Computed values

## CoPd5 (P-62m)
SevenNet-0 (machine-learned potential) results
volume: 14.9 Å³ per atom

## GaInNa2Te4 (I-4)
r2SCAN results
volume: 36.1 Å³ per atom

## Sn3InO (Pm-3m)
PBEsol results
volume: 22.5 Å³ per atom

## RuBaAs2 (R-3m)
PBEsol results
volume: 21.9 Å³ per atom

## ZrCdF6 (Fm-3m)
PET-MAD-S 1.6 (machine-learned potential) results
volume: 18.9 Å³ per atom

## CaF2 (P42/mnm)
PBEsol results
volume: 15.8 Å³ per atom
experimental value: CaF2 (Fm-3m): volume = 13.59 Å³/atom (diffraction)

## Zn2GeSiAs4 (I-4)
r2SCAN results
volume: 22.0 Å³ per atom

## LiH (R3m), -1.5% biaxial strain parallel to (0001)
LDA results
volume: 7.5 Å³ per atom
experimental value: unstrained LiH (Fm-3m): volume = 8.45 Å³/atom (diffraction)